DFT results

beta-SnS, +2% (001) biaxial strain by SCAN+rVV10 => volume 24.5 Å³ per atom [experiment: unstrained SnS (Pnma): volume 24.19 Å³/atom (diffraction)]
TiVO3 (space group R3c) by GGA-PBEsol => computed band gap 0.26 eV
C2N2O6Se2 (space group C2/c) by rVV10 (remark: without LO-TO splitting) => highest zone-center phonon frequency 1525 cm⁻¹
FeCo5Li2 (space group I4/mmm), -1.6% uniaxial strain along [100] by r²SCAN => density of states within about 0.2 eV of the Fermi level 0.796 states/eV per atom, spin polarisation near the Fermi level -71.02 %, largest spin moment on one atom 2.734 μB
CaMgNiGa2 (space group P4/mmm) by PET-OMat-S (machine-learned potential) => bulk modulus 57 GPa
InGa3BP5 (space group R3m), -0.75% (11-20) biaxial strain by evGW0@r2SCAN => computed smallest direct gap 0.969 eV
Mn2CuC (space group R-3m) by AM05 (remark: doubtful: it includes the strain energy of another functional's geometry) => formation energy 0.11 eV per atom
HfMoNb (space group P3m1) by HSE06 => computed band gap 0.00 eV
Sr3Mg2Ag2Sb4 (space group P-3m1), on the lattice of Sr3Mg2Ag2As4 by HSE06 => computed band gap 0.32 eV
In2Al4As5P (space group P3m1) by GGA-PBEsol => formation energy -0.34 eV per atom
rhombohedral As, -2.4% (0001) biaxial strain by r2SCAN+rVV10 => energy relative to the unstrained cell 7.066 meV/atom, mean in-plane stress, positive in tension -1.807 GPa
Zr4NiGa (space group P4/mcc) by PET-OMat-S (machine-learned potential) => elastic constant C11 141.4 GPa, elastic constant C12 83.34 GPa, elastic constant C13 78.96 GPa, elastic constant C33 134.7 GPa, elastic constant C44 37.54 GPa
NbRh2 (space group Fd-3m), on the lattice of NbCo2 by HSE06 => computed band gap 0.00 eV
Ga2Al5P4As3 (space group R3m), +1.5% biaxial strain in the (10-10) plane by PET-OMAD-S (machine-learned potential) => volume 21.8 Å³ per atom
PtZrSnSe6 (space group P-31c) by r2SCAN+rVV10 => hole mass (harmonic mean over directions) 0.551 m_e, energy relative to the P312 order -7.148 meV/atom
Mn2Ni4PtPd (space group Pmmm), +1.5% biaxial strain in the (001) plane by GGA-PBEsol => net magnetic moment 1.18 μB per atom